First-principles data

osmium sesquisilicide (Os2Si3) in Pbcn / DFT-PBE / cell volume per atom 14.2 Å3/atom; vs measured: volume = 13.74 Å³/atom (diffraction)